HSE06 hybrid DFT run on foordite Nb2SnO6 finished: calculated minimum direct band gap = 2.61 eV
HSE06+D3 run on ordered Hf0.5Zr0.5S3 (Pm) finished: calculated minimum direct band gap = 1.97 eV, theoretical density = 4.88 g cm⁻³, E_hull (compound itself excluded from the hull) = 0 meV/atom
r2SCAN+U run on 2H-GaCuO2 finished: calculated minimum direct band gap = 2.71 eV [expt.: GaCuO2 (Pna21): optical gap 1.47 eV (at an unstated temperature, by diffuse reflectance, on a powder)]
HSE06 hybrid DFT run on CdCs2SiSe4 (C2/c) finished: calculated minimum direct band gap = 2.59 eV